Computed values

Q: What does DFT (PBE) give for Se in P3121 (remark: doubtful: it relaxed to a cell whose proportions differ from the given one's by over 8%)?
A: The calculated smallest direct gap is 1.194 eV.
Measurements on it find a smallest direct gap of 1.95 eV (at an unstated temperature).

Q: What does HSE06@PBE give for cesium hexabromoselenate(IV) in Fm-3m, cubic (uniaxial [111] strain of -2.4%)?
A: The calculated smallest direct gap is 3.058 eV.

Q: What does mBJ+SOC give for alpha-gallium(III) nitride?
A: The calculated smallest direct gap is 2.911 eV.
In the lab, it shows a band gap of 3.39 eV (bulk).

Task: estimate the GW (G0W0@PBE) result for BaLaScO₄ in I4mm, tetragonal.
Answer: calculated smallest direct gap 4.861 eV